crystal  space group  system  experiment  method  remark  result
Co2Pt8ZnCd  I4/mmm  -  -  PBEsol+SOC  -  net magnetization 0.43 μ_B/atom
Ga<sub>2</sub>BAlN<sub>3</sub>P  #6  -  -  SevenNet-l3i5 (machine-learned potential)  -  bulk modulus B<sub>0</sub> 142 GPa
ZrNbCN  P21/m  -  -  r2SCAN meta-GGA  -  mean atomic volume 11.8 A^3/atom
PtIr  #123  -  -  HSE06 hybrid DFT  -  theoretical energy band gap 0.00 eV
NbTiPb<sub>2</sub>O<sub>6</sub>  #123  +2% equibiaxial strain in (001)  -  CHGNet 0.3.0 (machine-learned potential)  -  lowest optical-branch frequency at the BZ center (negative for an imaginary mode) -171.9 cm-1
BiSAt  #11  -  -  BEEF-vdW  without LO-TO splitting  highest optical phonon frequency at Γ 238 cm-1
InSc<sub>2</sub>LuN<sub>4</sub>  #123  -  -  r2SCAN meta-GGA  doubtful  reciprocal of the direction-averaged inverse hole effective mass 0.277 m0
Zn<sub>4</sub>S<sub>3</sub>Te  #160  -  -  PET-OMAD-S (machine-learned potential)  without LO-TO splitting  highest optical phonon frequency at Γ 336 cm-1
AlCuNiSc  #216  -  -  HSE06 hybrid DFT  -  C44 48.94 GPa; ν<sub>VRH</sub> 0.336; polycrystalline longitudinal sound velocity 5.682 km/s; polycrystalline transverse sound velocity 2.822 km/s; Θ<sub>D</sub> (elastic) 388.5 K
Al<sub>2</sub>RhPt<sub>3</sub>Y<sub>2</sub>  #156  -  -  HSE06 hybrid DFT  -  theoretical energy band gap 0.00 eV
Ga<sub>4</sub>CdZnO<sub>8</sub>  #12  -  -  PBEsol+D3(BJ)  doubtful: it includes the strain energy of another functional's geometry  mixing enthalpy with respect to Imma ZnGa<sub>2</sub>O<sub>4</sub> and Imma CdGa<sub>2</sub>O<sub>4</sub> 11.66 meV/atom
TaNi5  F-43m  +2.4% uniaxial strain along [111], other dimensions held  -  EAM (force field)  -  strain energy E<sub>s</sub> 5.228 meV/atom; uniaxial stress (tension positive) 5.782 GPa
InSc<sub>2</sub>N<sub>3</sub>  #164  -3.6% equibiaxial strain in (0001)  -  evGW@r2SCAN  -  theoretical direct gap E<sub>g</sub>,dir 3.376 eV
AlGaPbS<sub>4</sub>  #125  -  -  PET-OMAD-S (machine-learned potential)  -  formation energy from the elements -0.82 eV/atom
HfBa<sub>2</sub>S<sub>4</sub>  #139  -  -  HSE06 hybrid DFT  -  theoretical direct gap E<sub>g</sub>,dir 1.547 eV
HfRhAu2  P4/mmm  -  -  DFT (PBEsol)  -  Θ<sub>D</sub> (elastic) 231.9 K
vanadium trifluoride  #221  -  -  optB88-vdW  -  lowest optical-branch frequency at the BZ center (negative for an imaginary mode) 178.1 cm-1
WSrCd<sub>2</sub>O<sub>6</sub>  #12  -  -  Hartree-Fock  -  lowest optical-branch frequency at the BZ center (negative for an imaginary mode) 10.67 cm-1
Al<sub>2</sub>InP<sub>2</sub>Sb  #119  -  -  BEEF-vdW  -  polycrystalline transverse sound velocity 3.045 km/s; Θ<sub>D</sub> (elastic) 341.3 K
strontium hexafluoroplumbate(IV)  #148  -  -  r2SCAN meta-GGA  -  CBM effective mass 1.07 m0
Al<sub>8</sub>CdMgSr<sub>2</sub>  #71  -  -  SevenNet-l3i5 (machine-learned potential)  -  formation energy from the elements -0.14 eV/atom
VCsBr<sub>6</sub>  #12  -  -  HSE06 hybrid DFT  -  mean atomic volume 38.7 A^3/atom
Hg<sub>2</sub>CuBS<sub>4</sub>  #82  -  -  DFT (PBEsol)  -  theoretical direct gap E<sub>g</sub>,dir 0.267 eV
W3Mo  Cmcm  -  -  MACE-MPA-0 (machine-learned potential)  -  mean atomic volume 15.9 A^3/atom
CaSr<sub>2</sub>B<sub>2</sub>O<sub>6</sub>  #12  -  -  r2SCAN meta-GGA  -  formation energy from the elements -3.11 eV/atom
Al<sub>3</sub>In<sub>3</sub>NP<sub>5</sub>  #156  under 3 GPa pressure  -  r2SCAN meta-GGA  -  mean atomic volume 20.6 A^3/atom
B19 RhMo  -  +3% shear deformation between [100] and [001]  -  HSE06 hybrid DFT  -  lowest optical-branch frequency at the BZ center (negative for an imaginary mode) 130.2 cm-1
orthorhombic ordered HgPbS0.5Se0.5Te  Cmm2, #35  -  -  DFT (PBEsol)  without LO-TO splitting  highest optical phonon frequency at Γ 228 cm-1
chalcopyrite silver gallium disulfide  #122  uniaxial strain ∥ [001]: +1.5%, transverse dimensions constant  unstrained AgGaS2 (I-42d): band gap = 2.73 eV  HSE06 hybrid DFT  -  theoretical direct gap E<sub>g</sub>,dir 2.182 eV; strain energy E<sub>s</sub> 1.187 meV/atom; uniaxial stress (tension positive) 1.159 GPa
VNb<sub>2</sub>TaC<sub>4</sub>  #156  -  -  HSE06 hybrid DFT  -  electronic density of states near the Fermi level (within about 0.2 eV) 0.512 states/eV per atom
ScSbSe  #129  -  -  vdW-DF-cx  -  electronic density of states near the Fermi level (within about 0.2 eV) 0.415 states/eV per atom
ZrIn<sub>3</sub>Y<sub>3</sub>Te<sub>8</sub>  #166  -  -  PET-OMAD-S (machine-learned potential)  -  formation energy from the elements -0.94 eV/atom